Computed values

| compound | symmetry | case | theory | remark | result | measured |
|---|---|---|---|---|---|---|
| Zr2NiS4 | Cm | -3% uniaxial strain along [010] | SevenNet-0 (machine-learned potential) | - | strain energy 4.827 meV per atom; uniaxial stress (tension positive) -2.624 GPa | - |
| C16H6F4N2O2 | No. 14 | at a pressure of 4 GPa | HSE06+D3(BJ) | doubtful: the cell isn't fully relaxed | softest optical mode frequency at q = 0 (negative if unstable) 55.99 cm^-1 | - |
| ordered TiTa0.5Nb2.5 | No. 131 | - | PET-MAD-S 1.6 (machine-learned potential) | - | elastic modulus C44 17.22 GPa; Voigt-Reuss-Hill Poisson ratio ν_VRH 0.438; vL (polycrystal) 4.031 km/s; transverse wave speed cT in a polycrystalline solid 1.337 km/s; Debye temperature from elastic constants 173.2 K | - |
| Hg3STe2 | P3m1 | - | r2SCAN | - | elastic modulus C44 10.64 GPa; Voigt-Reuss-Hill Poisson ratio ν_VRH 0.373; vL (polycrystal) 2.797 km/s; transverse wave speed cT in a polycrystalline solid 1.260 km/s; Debye temperature from elastic constants 132.7 K | - |
| cubic quadruple perovskite Mn7O12Sr | - | -3% biaxial strain parallel to (001), zero out-of-plane strain | r2SCAN | doubtful: two programs disagree under PBEsol | average DOS within approximately ±0.4 eV of the Fermi level 0.145 states/eV per atom; near-EF spin polarization 98.08 % | - |
| Zn2Sn2SiO8 | C2/m | - | r2SCAN | - | volume 12.1 Å³/atom | - |
| titanium diselenide (TiSe2) | No. 136 | - | r2SCAN | - | volume 22.7 Å³/atom | TiSe2 (P-3m1): volume 21.60 Å³/atom (diffraction) |
| Al11Cr4 | No. 2 | uniaxial [100] strain of +3.6% | r2SCAN | - | net magnetic moment μ 0.34 μ_B/atom | - |
| V4Cr | R-3m | -1% uniaxial strain along [0001] | r2SCAN | - | theoretical bandgap energy 0.00 eV | - |
| Hf2Se3Te3Ti | No. 156 | - | HSE06+D3(BJ) | doubtful: the average over energy may be far from the value at the Fermi level itself, and can even change the other way | average DOS within approximately ±0.2 eV of the Fermi level 0.153 states/eV per atom | - |
| ordered Sn0.5Si3Ge2.5C | No. 160 | - | TM | - | theoretical bandgap energy 0.00 eV | - |
| Al4Hf5 | No. 193 | - | r²SCAN+SOC | - | volume 19.1 Å³/atom | - |
| Mg5Cd3 | Cmmm | - | PBEsol | - | volume 21.0 Å³/atom | - |
| Sc3InAl2N6 | Amm2 | +2.4% uniaxial strain along [010], other dimensions held | PBEsol | - | theoretical lowest direct band-gap energy E_dir 0.747 eV | - |
| Al2Ga5P3Sb4 | No. 160 | - | LAK | - | theoretical bandgap energy 0.00 eV | - |
| ordered Mg0.2Zn0.8S0.2Te0.8 | No. 119 | - | SevenNet-l3i5 (machine-learned potential) | - | volume 28.5 Å³/atom | - |